Calculated properties

- Li4PbS4 (#121): r²SCAN+rVV10 volume 21.7 Å³/atom
- Pb3ZnGe5O14 (#150): DFT (r2SCAN) net moment 0.00 μB/atom
- Mg3CuZn2As4 (#6): DFT (r2SCAN) density 4.96 g/cm³, energy above competing phases 52 meV/atom, cohesive energy 2.78 eV/atom, states at Fermi level 0.23 per eV per atom
- Th2Pd (#140): DFT (PBE) net moment 0.00 μB/atom
- ZrP (zirconium monophosphide) (#225): DFT (PBE) volume 18.5 Å³/atom; vs experiment: volume = 18.30 Å³/atom (diffraction)
- Ag3Pd/Ag(111) at −1% strain, 200 °C: RPBE energies in a Boltzmann average over cells with 0 to 3 CO CO coverage 0.004 ML
- 1.1-µm-thick Ga2AsP layer doped at 1 × 10¹⁵ cm⁻³: band-to-band tunnelling in the simulated diode, from HSE06-matched PBE bands (remark: an upper limit) log10 of the tunnelling current at breakdown -20 A/cm²
- CaYSi4N7 (#173): PBEsol ΔSCF Stokes shift of Ce³⁺ 0.53 eV